At the PET-OMAD-S (machine-learned potential) level, orthorhombic copper monoselenide (CuSe) (Cmcm) shows a mean atomic volume of 19.0 Å³ per atom. In experiments on CuSe (P63/mmc), the volume is 19.31 Å³/atom (diffraction).
At the PBEsol level, tetragonal NbSiO4 (I41md) shows a mean atomic volume of 9.7 Å³ per atom.
At the PET-MAD-S 1.6 (machine-learned potential) level, tetragonal ReMoO6 (P4/mmm) (biaxially strained by +2% in the (001) plane) shows a mean atomic volume of 13.9 Å³ per atom.
At the AM05 level, trigonal AuCu7In4 (P-3m1) shows a mean atomic volume of 15.1 Å³ per atom.